Task: estimate the DFT (r2SCAN) result for rhombohedral MgHfB2O6 (space group R-3).
Answer: magnetic moment 0.00 μ_B/atom

Task: estimate the DFT (r2SCAN) result for tetragonal ordered Hf0.2Ti0.8Ni3 (space group P4/m).
Answer: formation enthalpy -0.45 eV per atom

Q: What does DFT (r2SCAN) give for orthorhombic Al2LuGdO6 (space group Pmn21)?
A: The crystallographic density Dx is 7.88 g/cm3, the energy relative to competing phases is 11 meV/atom and the energy of cohesion is 6.84 eV per atom.

Task: estimate the DFT (r2SCAN) result for cassiterite (SnO2).
Answer: incompressibility 208 GPa
When it is measured, the bulk modulus is 212.3 GPa (rutile).

Q: What does DFT (r2SCAN) give for BaIrSi (space group P4/nmm)?
A: The incompressibility is 36 GPa.

Task: estimate the r2SCAN+rVV10 result for trigonal Li2GeO6H6 (10-12) (space group P-3).
Answer: specific surface energy 0.46 J m-2

Q: What does DFT (r2SCAN) give for the (101) surface of weberite-type La3TaO7 (space group Cmcm) (remark: may be polar)?
A: The specific surface energy is 1.14 J m-2.

Q: What does r2SCAN+rVV10 give for Mg4(CN2)3Cl2 (space group P-3m1)?
A: The atomic volume is 12.9 Å3/atom.

Q: What does DFT (r2SCAN) give for triclinic Nb3Lu6C8 (space group P1)?
A: The magnetic moment is 0.05 μ_B/atom.

Q: What does r2SCAN+rVV10 give for Rb2ZnBeFeTe4 (space group I222)?
A: The magnetic moment is 0.00 μ_B/atom.

Q: What does HSE06+TS (on r2SCAN+rVV10's structures) give for monoclinic SnSb2O8H2 (space group C2/m) (scheme: MBD-FI, parts: layers)?
A: The exfoliation energy per unit area (HSE06+TS-vdW) is 61.2 meV/Å².

Q: What does DFT (r2SCAN) give for tetragonal Pt2Ni4Ta3 (space group I4/mmm)?
A: The formation enthalpy is -0.46 eV per atom.

Task: estimate the band alignment (HSE06, as a correction to r2SCAN+rVV10) result for trigonal K2TeO3 (0001) (space group P-3) (against: Si) (remark: about 0.6 eV more on a face of like energy).
Answer: energy barrier for hole transfer from silicon at the most stable face with the HSE06 hybrid functional -0.83 eV and HSE06 carrier barrier min(ΔEc, ΔEv) from Si -0.83 eV

Task: estimate the DFT (r2SCAN) result for tetragonal V4Si5As3 (space group P4mm).
Answer: formation enthalpy -0.42 eV per atom

Task: estimate the r2SCAN+rVV10 result for orthorhombic GaZn2LiS4 (space group Pmn21).
Answer: incompressibility 64 GPa

Q: What does DFT (r2SCAN) give for trigonal NbBeLiO3 (space group P3m1)?
A: The incompressibility is 176 GPa.

Q: What does a Pourbaix diagram (r2SCAN, with tabulated energies of ions and oxides) give for GaNb7O12 (space group P-1) (pH: 7)?
A: The Pourbaix decomposition energy at pH 7 and 1.23 V is 1.16 eV per atom, the fraction of atoms, not counting oxygen and hydrogen, that pass into solution or the gas phase at pH 7 and a potential of 1.23 V is 0.00 % and the volume of O-bearing solid corrosion products normalized to the volume of material consumed (pH 7, 1.23 V) is 1.2.

Q: What does DFT (r2SCAN) give for hexagonal Cu2SrSi (space group P63/mmc)?
A: The incompressibility is 71 GPa.

Q: What does DFT-PBEsol give for hexagonal Re3ZnN6 (10-13) (space group P63/mcm)?
A: The specific surface energy is 1.41 J m-2.

Q: What does r2SCAN+rVV10 give for cubic InVRu2 (311) (space group Fm-3m)?
A: The specific surface energy is 2.67 J m-2.

Q: What does DFT (r2SCAN) give for monoclinic Mg2PN3 (space group Cc)?
A: The magnetic moment is 0.00 μ_B/atom.

Task: estimate the r2SCAN+rVV10 result for interstitial Ag in In4SnSe2S6 (space group Pmma) (remark: may include the filling of a band).
Answer: binding energy of an extra silver atom to the host lattice 0.02 eV

Q: What does hybrid DFT (HSE06) give for CuGaOS (space group P21/c)?
A: The theoretical band-gap energy is 1.16 eV.

Q: What does DFT (r2SCAN) give for hexagonal In5Ti12C8 (0001) (space group P-6m2)?
A: The ΔE_ads of undissociated H2O at the r²SCAN level is -0.21 eV.